Computed values

Experimentally, VCu2RbS4 (Ama2) has a band gap of 1.45 eV (optical measurement). According to G0W0@PBE, VCu2RbS4 (Ama2) (geometry optimized with r2SCAN) has a calculated smallest direct gap of 2.17 eV.

Measurements on Tl4PbTe3 (I4/mcm) find a band gap of 0.19 eV (tetragonal, single crystal, ellipsometry / UV-vis diffuse reflectance). According to QSGW with the vertex, Tl4PbTe3 (I4/mcm) (on the r2SCAN+rVV10 structure) has a calculated smallest direct gap of 0.80 eV.

According to PBEsol, InNaTe2 (I4/mcm) has a calculated smallest direct gap of 0.70 eV.

According to QSGW with the vertex, rhombohedral Sb2Te3 (R-3m) (based on the r²SCAN-rVV10 crystal structure) has a calculated smallest direct gap of 0.48 eV.

In the lab, NaF (Fm-3m) shows a band gap of 11.5 eV (approximate value). According to an optimally tuned hybrid, rock-salt NaF (Fm-3m) (on the r2SCAN structure) has a calculated smallest direct gap of 12.57 eV.

In experiments on FeNaCs2Cl6 (Fm-3m), the band gap is 2.07 eV. According to HSE06, elpasolite FeNaCs2Cl6 (cell and atomic positions from r²SCAN+U+rVV10) has a calculated smallest direct gap of 3.11 eV.

At the HSE06 level, LiBaB9O15 (R-3c) (on the r2SCAN structure) shows a calculated smallest direct gap of 7.43 eV.

In experiments on ZnHoCsTe3 (Cmcm), the band gap is 2.12 eV (orthorhombic, approximate). At the r2SCANh level, ZnHoCsTe3 (Cmcm) (based on the r²SCAN-rVV10 crystal structure) (remark: 4f levels left out) shows a calculated smallest direct gap of 2.23 eV.

According to G0W0@r2SCAN, plus r2SCAN's shift by spin-orbit coupling, LiSrBO3 (P21/c) (on the r2SCAN structure) has a calculated smallest direct gap of 7.80 eV.

At the PBE0 level, inverse spinel Ga2CoO4 (Imma) shows a calculated smallest direct gap of 3.36 eV.

When PbSe (Fm-3m) is measured, the smallest direct gap is 0.29 eV (rocksalt, 300 K). At the r2SCANh level, rock-salt PbSe (Fm-3m) (based on the r²SCAN-rVV10 crystal structure) shows a calculated smallest direct gap of 0.95 eV.

In experiments on In2O3 (Ia-3), the band gap is 2.8 eV (cubic). At the r2SCAN0 level, bixbyite In2O3 (Ia-3) shows a calculated smallest direct gap of 3.82 eV.

When Hg3Tl2Te4 (C2/c) is measured, the optical gap is 0.9 eV (at an unstated temperature). At the r2SCAN0 level, Hg3Tl2Te4 (C2/c) (based on the r²SCAN-rVV10 crystal structure) shows a calculated smallest direct gap of 2.13 eV.

Measurements on SnGeS3 (P21/c) find a band gap of 2.23 eV. At the HSEsol level, SnGeS3 (P2_1/c) shows a calculated smallest direct gap of 2.15 eV.

As measured, CsAuBr3 (I4/mmm) has a band gap of 1.6 eV. At the PBE0 level, tetragonal CsAuBr3 perovskite (I4/mmm) shows a calculated smallest direct gap of 2.23 eV.

According to G0W0@r2SCAN, Ba2RbP5O15 (Pc) (geometry optimized with r2SCAN) has a calculated smallest direct gap of 8.78 eV.

At the HSE06 level, ilmenite TiFeO3 shows a calculated smallest direct gap of 2.42 eV.

Experiment gives GeP (C2/m) a band gap of 0.9 eV. At the r2SCAN0 level, monoclinic GeP shows a calculated smallest direct gap of 2.69 eV.

As measured, Ag2WO4 (Fd-3m) has a band gap of 3.21 eV (powder, diffuse reflectance). According to HSE06, gamma-Ag2WO4 (Fd-3m) has a calculated smallest direct gap of 3.36 eV.

At the HSE06+D3 level, NbI5 (P-1) shows a calculated smallest direct gap of 1.32 eV.

When Si (Fd-3m) is measured, the smallest direct gap is 3.4 eV (298 K, at Γ). According to BLYP, diamond cubic Si (Fd-3m) has a calculated smallest direct gap of 2.53 eV.

Measurements on Sm2O3 (B-form, C2/m) find an optical gap of 5.04 eV (film, 298 K, UV absorption edge). At the PBE0 level, B-type Sm2O3 (remark: 4f levels left out) shows a calculated smallest direct gap of 6.15 eV.

At the HSE06, corrected for spin-orbit coupling level, KV2O13I3 (Ima2) shows a calculated smallest direct gap of 2.93 eV.

As measured, SmTe (Fm-3m) has a band gap of 0.65 eV. According to r2SCAN0, B1 SmTe (4f in valence, r2SCAN+U-relaxed structure) has a calculated smallest direct gap of 1.97 eV.